First-principles data

TiCu$_{2}$MgO$_{4}$ in C2/m by LDA => calculated E$_{g}$^dir 0.823 eV
Zn5S2Se3 in I-4m2 by HSE06 => calculated E$_{g}$^dir 2.559 eV; vs measured: ZnS0.4Se0.6 (alloy, F-43m): band gap 2.83 eV (film, optical transmittance)
ordered Hf$_{0.5}$Ti$_{0.5}$SiO$_{4}$ in I$\bar{4}$m2, using the HfSnSi$_{2}$O$_{8}$ cell parameters by revPBE => calculated E$_{g}$^dir 2.436 eV
SnBaO$_{2}$ in P4mm, (001) biaxial strain, ε = -0.75% by HSE03 => calculated E$_{g}$^dir 2.140 eV
ordered Ga$_{0.75}$Al$_{0.25}$As$_{0.5}$Sb$_{0.5}$ in Cm by PBEsol => calculated E$_{g}$^dir 0.157 eV
pyrochlore lutetium dititanate in Fd$\bar{3}$m by HSE03 => calculated E$_{g}$^dir 3.990 eV
VTaO$_{5}$ in Pm by PBEsol => calculated E$_{g}$^dir 1.404 eV
cadmium(II) iodide in R$\bar{3}$m by LDA => calculated E$_{g}$^dir 2.368 eV; vs measured: CdI2 (P63mc): smallest direct gap 3.8 eV (at an unstated temperature, by optical reflectivity, on a single crystal)